With SCAN, we obtain for a sheet of AuCl (-0.5% biaxial strain in its plane) an IP of 5.69 eV.
Calculations on InGaAlAs3 [P3m1] with DFT-PBEsol yield an incompressibility of 65 GPa.
With SevenNet-l3i5 (machine-learned potential), we obtain for AlN5Ti4 [R-3m] a c44 of 140.5 GPa, a ν_VRH of 0.285, a speed of sound (longitudinal, polycrystalline) of 9.688 km s⁻¹, a transverse sound velocity v_t of the polycrystalline aggregate of 5.310 km s⁻¹ and a Debye temperature derived from elastic moduli of 833.0 K.
In experiments on Ba0.5Sr0.5TiO3 (alloy, Pm-3m), the smallest direct gap is 3.96 eV (film, optical transmittance). Calculations on ordered Ba0.5Sr0.5TiO3 [P4/mmm] with DFT (r2SCAN) yield a calculated lowest direct bandgap of 2.430 eV.
Calculations on AsB2N [R3m] (lattice fixed to that of B2NP) with DFT-PBEsol yield a lowest q = 0 optical phonon frequency ν_opt (minus sign if imaginary) of 203.8 cm^-1.
Calculations on GeNi3PtSi3 [Pm] with DFT (r2SCAN) (remark: doubtful: it includes the strain energy of another functional's geometry) yield a formation energy of -0.47 eV per atom.
With HSE06@PBE, we obtain for GeO4W [Pnna] a calculated lowest direct bandgap of 2.360 eV.
With DFT-PBE, we obtain for CdCuO2 [R3m] (+0.5% uniaxial strain along [0001]) (remark: doubtful) a mean transverse strain ε_trans of -0.287 %.
Calculations on novgorodovaite (CaCH2O3Cl) (+1% biaxial strain parallel to (001)) with DFT (LDA) yield a hole effective mass (harmonic mean over directions) of 2.774 m₀.
With LAK, we obtain for ordered PtS0.5Se1.5 [P2/m] (remark: doubtful: it includes the strain energy of another functional's geometry) a formation energy of -0.42 eV per atom.
Calculations on a sheet of PtS2Se2Sn (+1% in-plane uniaxial strain perpendicular to the shortest lattice vector) with PBE0@PBE yield a calculated energy gap of 2.30 eV.
With rVV10, we obtain for Ge2C3 [R3m] an atomic volume of 11.6 Å³ per atom.